F6K2NaRh (space group Fm-3m)
functional: vdW-DF-cx
volume per atom: 14.8 Å3/atom
expt.: volume 14.62 Å³/atom (diffraction)

Cu (space group Fm-3m)
functional: PBE
volume per atom: 12.0 Å3/atom
expt.: volume 11.49 Å³/atom (180 K, diffraction)